{"formula": "titanium molybdenum tungsten carbide Ti4MoWC4", "sg": "Pm, No. 6", "xc": "DFT-r2SCAN", "remark": "without LO-TO splitting", "highest optical phonon frequency at Γ [1/cm]": 711}
{"formula": "beta-Si3N4", "xc": "GFN1-xTB (tight binding)", "lowest zone-center optical phonon frequency (negative if imaginary) [1/cm]": 146.0}
{"formula": "Sr-Mg-Cu-Ga compound SrMgCuGa", "sg": "R3m, No. 160", "xc": "HSE12", "theoretical E_gap [eV]": 0.00}
{"formula": "α-Ta2C", "sg": "P-3m1", "xc": "DFT-r2SCAN", "phonon-limited basal-plane resistivity at room temperature [μΩ-cm]": 15.12, "phonon contribution to the c-axis resistivity at room temperature [μΩ-cm]": 12.00, "electron-phonon mass enhancement parameter λ": 0.194, "mean free path of electrons at room temperature [nm]": 17.56, "experiment": "resistivity 49 μΩ cm (293 K)"}
{"formula": "BaSnF6", "sg": "R-3m", "case": "-2% uniaxial strain along [11-20]", "xc": "DFT-HSE06", "theoretical Eg^dir [eV]": 7.618, "total energy per atom referenced to zero strain [meV atom⁻¹]": 1.061, "uniaxial normal stress (compression negative) [GPa]": -1.106}
{"formula": "TiRb2Br4I2", "sg": "C2/m, No. 12", "xc": "AM05", "remark": "doubtful", "effective mass of electrons [m_0]": 2.09}
{"formula": "alpha-quartz GeO2", "xc": "AM05", "theoretical E_gap [eV]": 3.59, "experiment": "band gap 6.6 eV (hexagonal, quartz type)"}
{"formula": "Au-In-Pd compound Au4InPd7", "sg": "P-43m, No. 215", "xc": "DFT-r2SCAN", "density [g cm⁻³]": 11.76, "mean nearest-neighbour distance [Å]": 2.658, "a [Å]": 6.150, "average distance between In and its 4 nearest neighbours [Å]": 2.677, "average distance between Pd and its 4 nearest neighbours [Å]": 2.661}
{"formula": "Ba-Cu-Sn compound BaCuSn3", "sg": "I4mm, No. 107", "case": "(100)-plane biaxial strain: -1%", "xc": "DFT-PBEsol", "remark": "without LO-TO splitting", "highest optical phonon frequency at Γ [1/cm]": 185}
{"formula": "bismuth niobium oxide BiNbO4", "sg": "I41/amd, No. 141", "xc": "DFT-r2SCAN", "theoretical Eg^dir [eV]": 3.639, "experiment": "BiNbO4 (P-1): optical gap 3.36 eV (at an unstated temperature, by diffuse reflectance, on a polycrystal)"}
{"formula": "CaO", "sg": "P63/mmc", "case": "-0.75% biaxial strain in the (0001) plane", "xc": "DFT-r2SCAN", "static dielectric constant κ": 12.4, "experiment": "unstrained CaO (Fm-3m): static permittivity 11.8 (ceramic, at 1 MHz)"}
{"formula": "Ge5Si2C", "sg": "Cmm2, No. 35", "xc": "optB88-vdW", "lowest zone-center optical phonon frequency (negative if imaginary) [1/cm]": 87.24}
{"formula": "Sb2Se", "sg": "P4/nmm, No. 129", "xc": "r²SCAN+D3(BJ)", "volume per atom [Å³ per atom]": 28.2}
{"formula": "Al2B2P3As", "sg": "P3m1, No. 156", "case": "+3% shear deformation between [0001] and [11-20]", "xc": "HISS", "theoretical Eg^dir [eV]": 1.436, "total energy per atom referenced to zero strain [meV atom⁻¹]": 2.472, "tangential stress [GPa]": 1.611}
{"formula": "Ti-Nb-Pt compound TiNb2Pt", "sg": "P42/mmc, No. 131", "xc": "DFT-r2SCAN", "theoretical E_gap [eV]": 0.00}
{"formula": "calcium magnesium oxide CaMgO2", "sg": "P4/nmm, No. 129", "xc": "DD-PBE0", "theoretical E_gap [eV]": 5.59}